{"formula": "CuAu-ordered AgInSe2", "sg": "P-4m2", "xc": "PET-MAD-S 1.6 (machine-learned potential)", "C44 [GPa]": 21.30, "VRH Poisson's ratio": 0.362, "v_L (polycrystal) [km s⁻¹]": 3.454, "transverse elastic wave velocity in the polycrystal [km s⁻¹]": 1.605, "Θ_D (elastic) [K]": 177.4, "expt.": "AgInSe2 (chalcopyrite, I-42d): Debye temperature = 138 K (single crystal); AgInSe2 (tetragonal chalcopyrite, I-42d): longitudinal speed of sound = 3.296 km/s (ceramic, ultrasonic resonance interference), transverse speed of sound = 1.515 km/s (ceramic, ultrasonic resonance interference)"}
{"formula": "ordered CaIn1.5Ga0.5Te4", "sg": "Pm, monoclinic", "case": "+3.6% (010) biaxial strain, out-of-plane dimension fixed", "xc": "r2SCAN+D4", "calculated bandgap energy [eV]": 1.17}
{"formula": "MgBeSn2As4", "sg": "I-4, tetragonal", "xc": "PET-OMAD-S (machine-learned potential)", "atomic volume [Å^3/atom]": 24.6}
{"formula": "Rb5NaO2Te", "sg": "P4/mmm, tetragonal", "xc": "HSE06", "calculated bandgap energy [eV]": 1.62}
{"formula": "AgSbO2", "sg": "C2/c", "xc": "vdW-DF2", "minimum optical phonon frequency ω_min at the Γ point (imaginary modes negative) [cm^-1]": 54.14}
{"formula": "ordered Zn0.5Cd0.5SiP1.5As0.5", "sg": "P1, triclinic", "xc": "vdW-DF3-opt2", "atomic volume [Å^3/atom]": 20.8}
{"formula": "In3AlAs2Sb2", "sg": "P3m1", "case": "at 2 GPa", "xc": "r2SCAN", "minimum optical phonon frequency ω_min at the Γ point (imaginary modes negative) [cm^-1]": 25.44}
{"formula": "ZnCrF6", "sg": "R-3, rhombohedral", "case": "+2.4% [0001] uniaxial strain", "xc": "MACE-MPA-0 (machine-learned potential)", "atomic volume [Å^3/atom]": 13.7}
{"formula": "RuAu5", "sg": "Cmmm", "xc": "PET-OMat-S (machine-learned potential)", "incompressibility [GPa]": 145}
{"formula": "Ba4BiTe2Br", "sg": "I4/mmm", "xc": "PBEsol+D3", "Hill-averaged shear modulus G_H [GPa]": 16.66, "Young's modulus (Voigt–Reuss–Hill average) [GPa]": 42.46, "C11 [GPa]": 86.07, "C12 [GPa]": 5.64, "C13 [GPa]": 6.14}
{"formula": "WCo3Al2", "sg": "P4/mmm, tetragonal", "case": "biaxially strained by -1.5% in the (001) plane", "xc": "PET-OMat-S (machine-learned potential)", "atomic volume [Å^3/atom]": 11.9}
{"formula": "CaPt6B2", "sg": "P6/mmm, hexagonal", "xc": "PBEsol", "formation energy per atom [eV atom⁻¹]": -0.56}
{"formula": "ordered Hg0.8Zn0.2S0.8Te0.2", "sg": "Imm2, orthorhombic", "case": "at the lattice parameters of Cd4ZnS4Te", "xc": "r2SCAN", "mean nearest-neighbour (NN) spacing [Å]": 2.526, "⟨d⟩ from the Hg site to its 4 NNs [Å]": 2.614}
{"formula": "GaAlN2", "sg": "P-4m2", "case": "at 10 GPa", "xc": "PET-MAD-S 1.6+D3(BJ) (machine-learned potential)", "atomic volume [Å^3/atom]": 10.3}
{"formula": "Ag2CuAuGa8", "sg": "I4/mmm, tetragonal", "xc": "r2SCAN", "mass density [g cm⁻³]": 7.823, "mean nearest-neighbour (NN) spacing [Å]": 2.534, "a-axis lattice constant [Å]": 5.956, "c lattice constant [Å]": 12.37, "mean Cu–neighbor distance (8 nearest neighbors) [Å]": 2.494, "mean Au–neighbor distance (8 nearest neighbors) [Å]": 2.642}
{"formula": "KClF2", "sg": "R-3m, rhombohedral", "xc": "PBEsol", "remark": "without LO-TO splitting", "maximum zone-center phonon frequency (no LO-TO splitting) [cm^-1]": 461}
{"formula": "Hf2NbV5S12", "sg": "P1", "xc": "r2SCAN", "Γ-point frequency of the computational cell's topmost phonon branch [cm^-1]": 427.6, "mixing energy relative to HfNb3S6 and HfV3S6 in the R-3 structure [meV atom⁻¹]": 3.512}
{"formula": "VCoSi", "sg": "F-43m, cubic", "case": "+2.4% (001) biaxial strain, out-of-plane dimension fixed", "xc": "MS2", "energy difference ΔE with respect to the unstrained lattice [meV atom⁻¹]": 20.90, "avg. in-plane stress (+ = tension) [GPa]": 10.24}
{"formula": "FeCo2Zn", "sg": "Fm-3m, cubic", "xc": "vdW-DF-cx", "magnetic moment per atom [Bohr magnetons per atom]": 1.18}
{"formula": "VNb2C2", "sg": "R-3m, rhombohedral", "xc": "MACE-MPA-0 (machine-learned potential)", "formation energy per atom [eV atom⁻¹]": -0.49}
{"formula": "TiTaWMo", "sg": "Cmm2, orthorhombic", "xc": "LDA", "density of states within about 0.2 eV of the Fermi energy [states/eV per atom]": 1.050, "mean Fermi velocity ⟨v_F⟩ [10⁵ m/s]": 3.976}
{"formula": "Sm2ZnIn", "sg": "P4/mmm, tetragonal", "xc": "HSE06", "remark": "doubtful: the cells may be in different spin or electronic states, so their differences needn't come from the stated change", "density of states within about 0.2 eV of the Fermi energy [states/eV per atom]": 0.630, "spin polarisation in the vicinity of the Fermi level [%]": -7.37, "max. atomic spin moment m_s [μ_B]": 5.924}
{"formula": "PdGeS4", "sg": "P-1", "xc": "HSE06+D3(BJ)", "calculated bandgap energy [eV]": 1.01}
{"formula": "CuMoO4-III", "case": "biaxially strained by -1.5% in the (010) plane", "xc": "PBEsol", "remark": "not the ground state; doubtful: two programs disagree under PBEsol", "magnetic moment per atom [Bohr magnetons per atom]": 0.14}